Computed values

Within DFT (r2SCAN), As₆BiK₃Se₁₂ (#147) (-1% uniaxial strain along [1-100]) is found to have a volume of 30 Å³ per atom.
As₂Mo (#36) was studied in DFT (r2SCAN), where its volume equals 17 Å³ per atom. Experimentally, As2Mo (C2) has a volume of 16.77 Å³/atom (diffraction).
ReNi2Pd2Cu3 (P4mm) was studied in WC, where its density of states within about 0.2 eV of the Fermi level equals 0.891 states/eV per atom, its spin polarisation near the Fermi level equals 1.10 % and its largest spin moment on one atom equals 0.531 μB.
AgMo₃ (#223) was studied in PET-OMAD-S (machine-learned potential) (remark: without LO-TO splitting), where its highest zone-center phonon equals 230 cm⁻¹.
Within PET-MAD-S 1.6+D3(BJ) (machine-learned potential), Cl₂F₃ISi (#64) (at 1 GPa) (remark: without LO-TO splitting) is found to have a highest zone-center phonon of 1021 cm⁻¹.
Within PET-OMat-S+D3(BJ) (machine-learned potential), C₄FeN₆ (#136) is found to have a formation energy of 0.2 eV per atom.
O₆Sn₂V (#136) was studied in DFT (r2SCAN) (remark: not the ground state), where its formation energy equals -2.1 eV per atom.
HfO₄Si (#65) was studied in AM05, where its formation energy equals -3.0 eV per atom. When HfO4Si (hafnon (zircon structure), I41/amd) is measured, the formation enthalpy is -2050.6 kJ/mol (298 K, drop solution calorimetry).
Ge₂Pt₃SiTi₃ (#44) was studied in DFT (PBEsol) (remark: doubtful), where its electron effective mass equals 0.53 electron masses.
C16H14IN3Se2 (P1) was studied in rVV10 (remark: doubtful: the cell isn't fully relaxed), where its volume equals 12 Å³ per atom.
Au₃Cu₃Pt₂ (#6) (Pm order with 33% unlike pairs) was studied in TM, where its density of states within about 0.2 eV of the Fermi level equals 0.388 states/eV per atom.
Within DFT (r2SCAN), CsRbNa2Cd2O4 (C2) (+1.2% biaxial strain in the (001) plane) is found to have an electron effective mass of 0.34 electron masses.
K5Co2S4Br (I4mm) was studied in DFT (PBEsol), where its calculated smallest direct gap equals 0.473 eV.
Within rev-vdW-DF2, AsBiS₃Sb₂Te₃ (#6) (remark: doubtful) is found to have an onset of strong absorption (10 per μm) of 0.956 eV.
Within revTPSS, TiNiGe (P-62m) (+1.6% biaxial strain in the (10-10) plane) is found to have a calculated band gap of 0.0 eV.
C₂₂H₁₂N₂O₂S (#2) (at 1 GPa) was studied in r²SCAN+D3(BJ) (remark: doubtful), where its hole mass (harmonic mean over directions) equals 5.020 m_e.